Simulation summary

Stillinger-Weber (force field) gives trigonal Cd3HgSe2Te2 [P3m1, no. 156] a Voigt–Reuss–Hill shear modulus of 22.25 GPa, a Young's modulus E in the Hill approximation of 57.69 GPa, a second-order elastic constant C11 of 77.69 GPa, a second-order elastic constant C12 of 32.77 GPa, a second-order elastic constant C13 of 30.13 GPa and a second-order elastic constant C33 of 83.42 GPa.

PET-OMAD-S (machine-learned potential) gives trigonal HfNbCN [P3m1, no. 156] a Voigt–Reuss–Hill shear modulus of 147.7 GPa, a Young's modulus E in the Hill approximation of 373.5 GPa, a second-order elastic constant C11 of 488.1 GPa, a second-order elastic constant C12 of 174.0 GPa, a second-order elastic constant C13 of 129.9 GPa and a second-order elastic constant C33 of 534.3 GPa.

PET-OMAD-S (machine-learned potential) predicts that hexagonal BaSrPt2As2 [P-6m2, no. 187] (2:2 superlattice) has a Voigt–Reuss–Hill shear modulus of 25.44 GPa and a Young's modulus E in the Hill approximation of 68.39 GPa.

PET-OMAD-S (machine-learned potential) predicts that orthorhombic K4Ag2AsP [Amm2, no. 38] (1:1 superlattice) has a Voigt–Reuss–Hill shear modulus of 12.70 GPa, a Young's modulus E in the Hill approximation of 31.94 GPa, a highest phonon frequency at q = 0 for the cell used in the calculation of 292.2 cm^-1, a Hill-averaged Poisson ratio of 0.257, a longitudinal sound velocity vl (polycrystalline) of 3.317 km s⁻¹ and a transverse sound velocity vt of the polycrystalline aggregate of 1.896 km s⁻¹.

GGA-PBEsol predicts that rhombohedral ordered AlAs0.5P0.5 [R3m, no. 160] (2:2 superlattice) has a Voigt–Reuss–Hill shear modulus of 42.48 GPa, a Young's modulus E in the Hill approximation of 108.1 GPa, a Hill-averaged Poisson ratio of 0.273, an empirically estimated Vickers hardness of 6.414 GPa, a longitudinal sound velocity vl (polycrystalline) of 6.660 km s⁻¹ and a transverse sound velocity vt of the polycrystalline aggregate of 3.724 km s⁻¹.

Stillinger-Weber (force field) predicts that tetragonal Zn4S2TeSe [I-42m, no. 121] has a Voigt–Reuss–Hill shear modulus of 34.77 GPa, a Young's modulus E in the Hill approximation of 91.33 GPa, a second-order elastic constant C11 of 118.0 GPa, a second-order elastic constant C12 of 63.88 GPa, a second-order elastic constant C13 of 63.69 GPa and a second-order elastic constant C33 of 114.9 GPa.

PET-OMat-S (machine-learned potential) gives HfTiCN [Pm] (2 + 2 superlattice) a Voigt–Reuss–Hill shear modulus of 159.8 GPa, a Young's modulus E in the Hill approximation of 393.4 GPa, a Hill-averaged Poisson ratio of 0.231, a longitudinal sound velocity vl (polycrystalline) of 6.961 km s⁻¹, a transverse sound velocity vt of the polycrystalline aggregate of 4.116 km s⁻¹ and a Debye temperature from elastic constants of 608.4 K. Measurements on HfTiCN (alloy, Fm-3m) find a Poisson's ratio of 0.21 (sound velocity).

PET-OMat-S (machine-learned potential) predicts that orthorhombic Ta3Nb3C2N4 [Pmm2, no. 25] (1:1 superlattice) has a Voigt–Reuss–Hill shear modulus of 193.9 GPa, a Young's modulus E in the Hill approximation of 481.3 GPa, a Hill-averaged Poisson ratio of 0.241, a longitudinal sound velocity vl (polycrystalline) of 7.150 km s⁻¹, a transverse sound velocity vt of the polycrystalline aggregate of 4.178 km s⁻¹ and a Debye temperature from elastic constants of 616.0 K.

EAM (force field) gives orthorhombic Fe2PdPtNi4 [Pmm2, no. 25] (1:1 superlattice) a Voigt–Reuss–Hill shear modulus of 53.90 GPa, a Young's modulus E in the Hill approximation of 146.1 GPa, a highest phonon frequency at q = 0 for the cell used in the calculation of 286.8 cm^-1, a Hill-averaged Poisson ratio of 0.355, a longitudinal sound velocity vl (polycrystalline) of 4.607 km s⁻¹ and a transverse sound velocity vt of the polycrystalline aggregate of 2.184 km s⁻¹.

MACE-MPA-0 (machine-learned potential) predicts that Ni2BC [Pmma] (1 + 1 superlattice) has a Voigt–Reuss–Hill shear modulus of 49.28 GPa and a Young's modulus E in the Hill approximation of 139.1 GPa.

GGA-PBE predicts that tetragonal ordered GaSb0.5As0.5 [P-4m2, no. 115] (2:2 superlattice) (remark: doubtful: the k-mesh, or the interpolation on it, may be too coarse) has a Voigt–Reuss–Hill shear modulus of 29.57 GPa, a Young's modulus E in the Hill approximation of 74.49 GPa, a Hill-averaged Poisson ratio of 0.259, an empirically estimated Vickers hardness of 4.466 GPa, a longitudinal sound velocity vl (polycrystalline) of 4.181 km s⁻¹ and a transverse sound velocity vt of the polycrystalline aggregate of 2.383 km s⁻¹.

PET-OMat-S (machine-learned potential) gives rhombohedral Ti2Ni2SiGe [R3m, no. 160] (1:1 superlattice) a Voigt–Reuss–Hill shear modulus of 86.46 GPa, a Young's modulus E in the Hill approximation of 217.5 GPa, a Hill-averaged Poisson ratio of 0.258, a longitudinal sound velocity vl (polycrystalline) of 6.717 km s⁻¹, a transverse sound velocity vt of the polycrystalline aggregate of 3.837 km s⁻¹ and a Debye temperature from elastic constants of 517.1 K.

PET-OMat-S (machine-learned potential) gives monoclinic SnMoNi6 [P21/m, no. 11] (2:2 superlattice) a Voigt–Reuss–Hill shear modulus of 70.82 GPa, a Young's modulus E in the Hill approximation of 188.9 GPa, a Hill-averaged Poisson ratio of 0.334, a longitudinal sound velocity vl (polycrystalline) of 5.461 km s⁻¹, a transverse sound velocity vt of the polycrystalline aggregate of 2.727 km s⁻¹ and a Debye temperature from elastic constants of 394.0 K.

SevenNet-l3i5 (machine-learned potential) predicts that MnFe6Co [Amm2] has a Voigt–Reuss–Hill shear modulus of 59.55 GPa, a Young's modulus E in the Hill approximation of 163.8 GPa, a Hill-averaged Poisson ratio of 0.375, a longitudinal sound velocity vl (polycrystalline) of 6.030 km s⁻¹, a transverse sound velocity vt of the polycrystalline aggregate of 2.698 km s⁻¹ and a Debye temperature from elastic constants of 402.8 K.

PET-OMat-S (machine-learned potential) gives tetragonal CoPtCu2 [P4mm, no. 99] a Voigt–Reuss–Hill shear modulus of 74.07 GPa, a Young's modulus E in the Hill approximation of 194.1 GPa, a second-order elastic constant C11 of 290.9 GPa, a second-order elastic constant C12 of 98.31 GPa, a second-order elastic constant C13 of 144.6 GPa and a second-order elastic constant C33 of 193.6 GPa.

PET-OMat-S (machine-learned potential) predicts that trigonal PtNi2Cu [P3m1, no. 156] has a Voigt–Reuss–Hill shear modulus of 72.41 GPa, a Young's modulus E in the Hill approximation of 193.0 GPa, a second-order elastic constant C11 of 326.8 GPa, a second-order elastic constant C12 of 148.7 GPa, a second-order elastic constant C13 of 119.6 GPa and a second-order elastic constant C33 of 307.1 GPa.

MACE-MPA-0 (machine-learned potential) gives monoclinic Mg3Sn3S4Se2 [P2/m, no. 10] (1:1 superlattice) a Voigt–Reuss–Hill shear modulus of 20.92 GPa, a Young's modulus E in the Hill approximation of 54.00 GPa, a Hill-averaged Poisson ratio of 0.290, a longitudinal sound velocity vl (polycrystalline) of 4.088 km s⁻¹, a transverse sound velocity vt of the polycrystalline aggregate of 2.222 km s⁻¹ and a Debye temperature from elastic constants of 258.2 K.

PET-OMat-S (machine-learned potential) predicts that orthorhombic MoWGe2Si2 [Amm2, no. 38] (1:1 superlattice) has a Voigt–Reuss–Hill shear modulus of 137.2 GPa, a Young's modulus E in the Hill approximation of 328.4 GPa, a highest phonon frequency at q = 0 for the cell used in the calculation of 352.6 cm^-1, a Hill-averaged Poisson ratio of 0.197, a longitudinal sound velocity vl (polycrystalline) of 6.289 km s⁻¹ and a transverse sound velocity vt of the polycrystalline aggregate of 3.863 km s⁻¹.

MACE-MPA-0 (machine-learned potential) gives TiWAl2Co2 [P-4m2] (2 + 2 superlattice) a Voigt–Reuss–Hill shear modulus of 91.30 GPa and a Young's modulus E in the Hill approximation of 235.5 GPa.

PET-OMat-S (machine-learned potential) gives SnGe3Te2Se2 [Cm] (4 + 4 superlattice) a Voigt–Reuss–Hill shear modulus of 15.81 GPa, a Young's modulus E in the Hill approximation of 40.05 GPa, a Hill-averaged Poisson ratio of 0.266, a longitudinal sound velocity vl (polycrystalline) of 2.956 km s⁻¹, a transverse sound velocity vt of the polycrystalline aggregate of 1.669 km s⁻¹ and a Debye temperature from elastic constants of 183.3 K.

EAM (force field) gives tetragonal Fe4CoCuNi2 [P4/mmm, no. 123] (1:1 superlattice) a Voigt–Reuss–Hill shear modulus of 46.38 GPa, a Young's modulus E in the Hill approximation of 124.9 GPa, a second-order elastic constant C11 of 242.0 GPa, a second-order elastic constant C12 of 42.16 GPa, a second-order elastic constant C13 of 124.6 GPa and a second-order elastic constant C33 of 158.2 GPa.

PET-MAD-S 1.6+D3(BJ) (machine-learned potential) gives trigonal SnGeS2Se2 [P3m1, no. 156] (2:2 superlattice) a Voigt–Reuss–Hill shear modulus of 18.84 GPa, a Young's modulus E in the Hill approximation of 48.57 GPa, a second-order elastic constant C11 of 115.8 GPa, a second-order elastic constant C12 of 50.63 GPa, a second-order elastic constant C13 of 13.79 GPa and a second-order elastic constant C33 of 34.43 GPa.

MACE-MPA-0 (machine-learned potential) gives SnPbSi2CGe3 [Pm] (2 + 2 superlattice) a Voigt–Reuss–Hill shear modulus of 13.28 GPa, a Young's modulus E in the Hill approximation of 36.52 GPa, a Hill-averaged Poisson ratio of 0.375, a longitudinal sound velocity vl (polycrystalline) of 3.452 km s⁻¹, a transverse sound velocity vt of the polycrystalline aggregate of 1.542 km s⁻¹ and a Debye temperature from elastic constants of 182.8 K.

MACE-MPA-0 (machine-learned potential) gives monoclinic AlInGa2N2As2 [Pc, no. 7] (2:2 superlattice) a Voigt–Reuss–Hill shear modulus of 33.26 GPa and a Young's modulus E in the Hill approximation of 87.00 GPa.